Simulation summary

GaInSeTe in #187 by SevenNet-0+D3(BJ) (machine-learned potential) -> V/N 29.5 A^3/atom
beta′-AgZn in #221 by PBEsol -> V/N 15.2 A^3/atom; vs measured: volume = 15.72 Å³/atom (diffraction)
RbCs3Cl4 in #65 by PET-OMat-S (machine-learned potential) -> V/N 36.0 A^3/atom
AgAl in R-3m, +2.4% biaxial strain in the (0001) plane by PET-OMAD-S (machine-learned potential) -> V/N 16.7 A^3/atom
zinc-blende GaAs in #216 by PBE+D3 -> V/N 23.5 A^3/atom; vs measured: volume = 22.59 Å³/atom (diffraction)
GaAuSSe in #24 by PW91 -> V/N 23.6 A^3/atom
Al12CuAuPt2 in #156, at 20 gigapascals by MACE-MPA-0 (machine-learned potential) -> V/N 14.3 A^3/atom
In3V3N8 in P-6, -2.4% biaxial strain in the (0001) plane by PET-OMat-S+D3(BJ) (machine-learned potential) -> V/N 14.3 A^3/atom
MnK2F4 in #139 by SevenNet-l3i5+D3(BJ) (machine-learned potential) -> V/N 16.9 A^3/atom
CuCo in #187 by PBE -> V/N 11.6 A^3/atom
Ni5Pt4Fe2Pd in #25 by MACE-MPA-0 (machine-learned potential) -> V/N 13.3 A^3/atom
Bi2NdLa in #166, +1.5% (0001) biaxial strain by PBE -> V/N 36.7 A^3/atom
RuRe in #156, +3% (0001) biaxial strain by PBEsol -> V/N 14.5 A^3/atom
Sn4S3Se in #65 by LDA -> V/N 23.7 A^3/atom
MoWSe4 in #187, +1.2% (0001) biaxial strain by LDA -> V/N 20.0 A^3/atom
In8CdAu in #21 by PET-OMAD-S (machine-learned potential) -> V/N 25.0 A^3/atom